Calculated properties

Task: estimate the GW (G₀W₀@PBE) result for SnSi₃C₄ [P4̄3m, No. 215] (+1% uniaxial strain along [111]).
Answer: calculated bandgap energy 2.40 eV

Q: What does TASK give for BaCaTi₂O₆ [Amm2, No. 38] (-1% biaxial strain in the (001) plane)?
A: The calculated bandgap energy is 3.07 eV.

Q: What does HSE06@PBE give for InBN₂ [P4̄m2, No. 115]?
A: The calculated bandgap energy is 1.80 eV.

Q: What does HSE06@PBE give for BaSrHf₂O₆ [Imm2, No. 44] (+1.12% shear strain between [100] and [010])?
A: The calculated bandgap energy is 5.63 eV.

Q: What does HSE06@PBE give for PbFCl-type BaFBr?
A: The calculated bandgap energy is 5.98 eV.
Measurements on it find a band gap of 8.3 eV (excitation spectrum threshold).

Task: estimate the PW91 result for GeCSe4 [Cc] (+3.38% shear strain between [100] and [010]).
Answer: calculated bandgap energy 1.18 eV

Task: estimate the WC result for CaMg₂Sb₂ [P3̄m1, No. 164].
Answer: calculated bandgap energy 0.74 eV

Q: What does PBE give for Li₂AgAuPd₂O₄ [Pmm2, No. 25] (+2% biaxial strain in the (100) plane)?
A: The calculated bandgap energy is 0.19 eV.

Task: estimate the HSE06@PBE result for BaSrHfSnO₆ [Pmmm, No. 47] (+0.8% uniaxial strain along [010]).
Answer: calculated bandgap energy 5.23 eV

Q: What does HSE06@PBE give for liberite (Li₂BeSiO₄) (+2.25% uniaxial strain along [010], other dimensions held)?
A: The calculated bandgap energy is 7.71 eV.

Task: estimate the rSCAN result for HfSi2O6 [C222] (+2% uniaxial strain along [010]).
Answer: calculated bandgap energy 5.36 eV

Q: What does PW91 give for SrBi2SnO6 [R32]?
A: The calculated bandgap energy is 0.70 eV.

Task: estimate the HSE06@PBE result for Hf₃SiO₈ [P4̄m2, No. 115].
Answer: calculated bandgap energy 3.47 eV

Q: What does PBEsol give for CdZn₂O₃ [P6₃mc, No. 186]?
A: The calculated bandgap energy is 0.15 eV.

Task: estimate the HSEsol result for ZrSnSe4 [P-4m2].
Answer: calculated bandgap energy 0.00 eV

Task: estimate the PBEsol+SOC result for antifluorite Na₂Se [Fm3̄m, No. 225] (-1% biaxial strain in the (110) plane).
Answer: calculated bandgap energy 1.92 eV

Task: estimate the HSE03 result for Sr2TiSnO6 [I4/m] (remark: doubtful: the step to a band edge, which was taken from another method's bands, may not hold here).
Answer: calculated bandgap energy 4.18 eV

Task: estimate the PBE result for Mn₂OS [P2₁/m, No. 11].
Answer: calculated bandgap energy 0.18 eV

Task: estimate the TPSS result for Ti₃HfSi₄ [Pmmm, No. 47] (on the lattice of Ti3VSi4).
Answer: calculated bandgap energy 0.00 eV

Q: What does r2SCAN give for ZrSi [P63/mmc] (+0.8% biaxial strain in the (0001) plane)?
A: The calculated bandgap energy is 0.00 eV.
In the lab, unstrained ZrSi (B27, Pnma) shows a band gap of 0 eV (metallic, no gap).

Task: estimate the PBE result for MnCoNi₂ [Pmmm, No. 47] (-1.6% biaxial strain in the (001) plane) (remark: not the ground state).
Answer: calculated bandgap energy 0.00 eV

Task: estimate the HSE06@PBE result for HgZn₅S₆ [Pm, No. 6].
Answer: calculated bandgap energy 2.42 eV

Q: What does LDA give for LiCa₂LaTi₄O₁₂ [I4/mmm, No. 139]?
A: The calculated bandgap energy is 1.90 eV.

Task: estimate the PBE result for MgMnTe₂ [P4̄m2, No. 115] (+1.2% uniaxial strain along [001]).
Answer: calculated bandgap energy 1.75 eV

Q: What does LDA (VWN) give for Si₃C [R3m, No. 160]?
A: The calculated bandgap energy is 0.00 eV.

Task: estimate the PBEsol result for K₃NbO₈ [I4̄2m, No. 121].
Answer: calculated bandgap energy 2.69 eV

Q: What does PBE give for ZnLa₂O₄ [I4/mmm, No. 139] (+3.38% shear strain between [110] and [001])?
A: The calculated bandgap energy is 0.53 eV.

Task: estimate the PBEsol result for In₃Cu₃Sn₂ [Pmm2, No. 25].
Answer: calculated bandgap energy 0.00 eV

Task: estimate the HSE06@PBE result for Al₅P₄As [I4̄, No. 82].
Answer: calculated bandgap energy 2.25 eV

Task: estimate the WC result for Hf2ZrC3 [P-3m1].
Answer: calculated bandgap energy 0.00 eV

Q: What does LDA give for NbN [I4₁md, No. 109]?
A: The calculated bandgap energy is 0.28 eV.
Measurements on NbN (δ, cubic, Fm-3m) find a band gap of 0 eV (a metal, no gap).

Task: estimate the PW91 result for AgAsSe2 [R-3m] (at 2 GPa).
Answer: calculated bandgap energy 0.00 eV
As measured, AgAsSe2 (rocksalt (B1), Fm-3m) at ambient pressure has a band gap of 0.9 eV.